According to EAM (force field), FePd₃ (P4/mmm, tetragonal) (remark: not the ground state) has a lowest zone-center optical phonon frequency (negative if imaginary) of 100.1 1/cm. According to MACE-MPA-0 (machine-learned potential), FeRu3Zn2Pb2 (I4mm) has a lowest zone-center optical phonon frequency (negative if imaginary) of -27.38 1/cm. At the MACE-MPA-0 (machine-learned potential) level, As₂Li₃O₆Sb (C2/m, monoclinic) shows a lowest zone-center optical phonon frequency (negative if imaginary) of -295.3 1/cm. According to DFT (PBEsol), InN₂Sc (R3̄m, rhombohedral) (at 4 GPa) has a lowest zone-center optical phonon frequency (negative if imaginary) of 142.0 1/cm and a mean electronic dielectric constant ε_∞ of 8.961. According to PET-OMat-S (machine-learned potential), a nanosheet of Se₄SnTi (biaxially strained in plane by -0.75%) has a lowest zone-center optical phonon frequency (negative if imaginary) of -86.49 1/cm. According to PBE+D3(BJ), Bi2O2Se (I4/mmm) (-2.4% uniaxial strain along [001], other dimensions held) has a lowest zone-center optical phonon frequency (negative if imaginary) of 64.07 1/cm. According to r2SCAN meta-GGA, HgTe (P3₂21, trigonal) ((0001) in-plane biaxial strain of -1%) has a lowest zone-center optical phonon frequency (negative if imaginary) of 20.53 1/cm. According to SevenNet-0 (machine-learned potential), Co₂CuPd (P4mm, tetragonal) has a lowest zone-center optical phonon frequency (negative if imaginary) of 107.6 1/cm. According to DFT (PBE), MgSiO3 (R3c) (-2.4% biaxial strain in the (0001) plane) has a lowest zone-center optical phonon frequency (negative if imaginary) of 290.5 1/cm, a mean electronic dielectric constant ε_∞ of 3.302, a directionally averaged long-wavelength refractive index of 1.817 and a refractive index difference n_e − n_o of 0.033. In experiments on unstrained MgSiO3 (Pbca), the electronic permittivity is 2.66 (along c, 60 K, polarised infrared reflectance). In experiments on unstrained MgSiO3 (clinoenstatite, P21/c), the refractive index is 1.66 (at 589 nm). In experiments on unstrained MgSiO3 (enstatite, Pbca), the size of the birefringence is 0.009 (single crystal, at 589 nm, natural gem mineral). According to PET-OMAD-S (machine-learned potential), KN₃ (P4/mmm, tetragonal) has a lowest zone-center optical phonon frequency (negative if imaginary) of 92.40 1/cm. At the PET-MAD-S 1.6+D3(BJ) (machine-learned potential) level, InGaPAs (Pmm2) (-1% biaxial strain in the (100) plane) shows a lowest zone-center optical phonon frequency (negative if imaginary) of 72.52 1/cm. At the DFT-LDA level, AlCu (P6̄m2, hexagonal) (-2.25% [0001] uniaxial strain, lateral dimensions fixed) shows a lowest zone-center optical phonon frequency (negative if imaginary) of 197.4 1/cm. At the r2SCAN+D3(BJ) level, Sc2InGaO6 (R3) shows a lowest zone-center optical phonon frequency (negative if imaginary) of 157.1 1/cm, a mean electronic dielectric constant ε_∞ of 4.309, a directionally averaged long-wavelength refractive index of 2.076 and a refractive index difference n_e − n_o of -0.054. At the DFT (PBEsol) level, a nanosheet of BiSbSe₃ (biaxially strained in plane by +1.2%) shows a lowest zone-center optical phonon frequency (negative if imaginary) of 44.82 1/cm. At the SevenNet-0 (machine-learned potential) level, GeHfO₃ (I4/m, tetragonal) shows a lowest zone-center optical phonon frequency (negative if imaginary) of -172.1 1/cm. According to MACE-MPA-0+D3(BJ) (machine-learned potential), AlGaIn₂S₆ (Cm, monoclinic) has a lowest zone-center optical phonon frequency (negative if imaginary) of 41.43 1/cm.